At the perturbation theory (r2SCAN) level, InAuTi [F-43m, cubic] (temperature: 300, bands: hse06, carriers: holes, doping: 19) shows an electronic contribution to the dielectric constant as entered in AMSET of 24.7.

According to r²SCAN, sodium azide [Pa-3, cubic] has a shear modulus of elasticity of 14 GPa and a Young's modulus E of 35 GPa.

According to Meep, on r2SCAN+rVV10 with the gap of HSE06, Ru8Zn3Te19 [Cmc21, orthorhombic] has a wire-grid extinction ratio (ER) at λ = 365 nm of 52.9 dB and a WGP transmission T (λ = 365 nm) of 56 %.

At the r²SCAN level, Be4BC [P4/mmm, tetragonal] shows a volume per atom of 7.3 Å3/atom.

At the r²SCAN level, SnTiF6 [P1, triclinic] shows a phonon frequency ω of the strongest Raman-active mode with ω > 50 cm⁻¹ of 624 cm⁻¹, a Raman scattering efficiency of the strongest peak above 50 cm⁻¹ of 87.0 10⁻⁹ per cm and steradian, a total Raman scattering efficiency above 50 cm⁻¹ (excluding LO modes) of 637.8 10⁻⁹ per cm and steradian, an area fraction of the strongest peak in the Raman spectrum of 14 % and a maximum phonon frequency ω_max at the Gamma point (no NAC) of 694 cm⁻¹.

At the LDA level, ZnAuRb [P-3m1, trigonal] shows a volume per atom of 29.1 Å3/atom.

Experiment gives MoO3 (orthorhombic alpha-MoO3, Pnma) a smallest direct gap of 3.2 eV (nanostructure, diffuse reflectance spectroscopy). According to HSE, molybdenum(VI) oxide [Ama2, orthorhombic] has a calculated smallest direct band-gap energy E_g,dir of 4.52 eV.

According to HSE, HfCa6S8 [Fm-3m, cubic] has a volume per atom of 24.1 Å3/atom.